Calculated properties

formula	symmetry	case	method	remark	result	measured
dicopper telluride (Cu2Te)	C2/m, monoclinic	Te_{i}^×, 24-site supercell	rVV10	-	density of states N(E) averaged over approximately EF ± 0.4 eV 0.329 states/eV per atom	-
Ni3Co2Mo2Si8	R3m, rhombohedral	As_{Si} (site 6 of 8), 1-in-24 replacement	r2SCAN+SOC	-	density of states N(E) averaged over approximately EF ± 0.4 eV 0.439 states/eV per atom	-
InPd3Nb12	Pmmm, orthorhombic	V_{Pd}^× (site 1 of 2), 32-site supercell	r2SCAN+SOC	-	density of states N(E) averaged over approximately EF ± 0.4 eV 1.037 states/eV per atom	-
Al6AgCa	P4/mmm, tetragonal	-	DFT-LDA	-	density of states N(E) averaged over approximately EF ± 0.4 eV 0.269 states/eV per atom	-
tetragonal Nb4N3	-	Co_{Nb} (5-fold site), 1-in-20 replacement	r2SCAN meta-GGA	-	density of states N(E) averaged over approximately EF ± 0.4 eV 0.385 states/eV per atom; spin polarization near EF -0.06 %; total magnetic moment per cell 2.187 μ_B; largest on-site spin moment 2.014 μ_B	-
MoTi3C2N2	C2, monoclinic	-	MS-PBEl	-	density of states N(E) averaged over approximately EF ± 0.4 eV 0.353 states/eV per atom	-
TiMoC	R3m	Ta substituting for Mo (site 2 of 2), 1 in 8	HSE06 hybrid DFT	-	density of states N(E) averaged over approximately EF ± 0.4 eV 0.529 states/eV per atom	-
Re8Zr3Hf	P3m1, trigonal	-	DFT (PBEsol)	-	density of states N(E) averaged over approximately EF ± 0.4 eV 0.917 states/eV per atom; formation energy referenced to the P63/mmc phases of HfRe2 and ZrRe2 -0.155 meV/atom	-
SnRh5	Cmmm, orthorhombic	V_{Sn}^×, 36-site supercell	HSEsol	-	density of states N(E) averaged over approximately EF ± 0.4 eV 0.819 states/eV per atom	-
In2Cu2Ni2TiHf	P-4m2, tetragonal	Tl_{In} (site 1 of 2), 1-in-8 replacement	optPBE-vdW	-	density of states N(E) averaged over approximately EF ± 0.4 eV 0.489 states/eV per atom	-
CoIr3	Imm2, orthorhombic	Mn_{Co}, 1-in-9 replacement	r2SCAN meta-GGA	-	density of states N(E) averaged over approximately EF ± 0.4 eV 0.872 states/eV per atom; spin polarization near EF -12.10 %; total magnetic moment per cell 27.62 μ_B; largest on-site spin moment 3.529 μ_B	-
Pb3CoZr5	P63/mcm, hexagonal	-	HSE06 hybrid DFT	-	density of states N(E) averaged over approximately EF ± 0.4 eV 0.683 states/eV per atom	-
GaTi2	I4/mmm, tetragonal	Al_{Ga}, 1-in-9 replacement	r2SCAN meta-GGA	-	density of states N(E) averaged over approximately EF ± 0.4 eV 0.667 states/eV per atom	-
PdBaSi	P213, cubic	-	vdW-DF3-opt1	-	density of states N(E) averaged over approximately EF ± 0.4 eV 0.346 states/eV per atom	-
AgCu2	C2/m	neutral Cu vacancy (site 2 of 3), 36-atom cell	HSE06 hybrid DFT	-	density of states N(E) averaged over approximately EF ± 0.4 eV 0.239 states/eV per atom	-
full-Heusler AlFeCo2	-	-	r2SCAN meta-GGA	-	density of states N(E) averaged over approximately EF ± 0.4 eV 0.342 states/eV per atom; spin polarization near EF 9.44 %; largest on-site spin moment 2.906 μ_B	CoFe0.5Al0.5 (Pm-3m): ordered moment 2.68 μB (film, 10 nm, for Fe, 300 K, XMCD sum rules)
CuPt7	Fm-3m, cubic	Re_{Cu}, 1-in-4 replacement	AM05	doubtful	density of states N(E) averaged over approximately EF ± 0.4 eV 1.177 states/eV per atom	-
Zn10Cu2Sc	P-1, triclinic	-	DFT-LDA	-	density of states N(E) averaged over approximately EF ± 0.4 eV 0.353 states/eV per atom	-
Cu3Au-type Ir3Hf	-	-	revTPSS	-	density of states N(E) averaged over approximately EF ± 0.4 eV 0.734 states/eV per atom	-
WTaS4	Pmmn, orthorhombic	-	DFT (PBEsol)	-	density of states N(E) averaged over approximately EF ± 0.4 eV 0.442 states/eV per atom	-
RhRuMgSi	F-43m, cubic	Ge_{Si}, 1-in-8 replacement	DFT (PBEsol)	-	density of states N(E) averaged over approximately EF ± 0.4 eV 0.390 states/eV per atom	-
Au3Cu13	Amm2	neutral Au vacancy (next to 1 Au and 11 Cu), 32-atom cell	r2SCAN+D3(BJ)	-	density of states N(E) averaged over approximately EF ± 0.4 eV 0.293 states/eV per atom	-
Zr2InN	P21/m	O substituting for N, 1 in 8	DFT-LDA	-	density of states N(E) averaged over approximately EF ± 0.4 eV 0.544 states/eV per atom	-
TaHfK2O6	Fm-3m, cubic	La_{K}, 1-in-8 replacement	DFT-LDA	-	density of states N(E) averaged over approximately EF ± 0.4 eV 0.358 states/eV per atom	-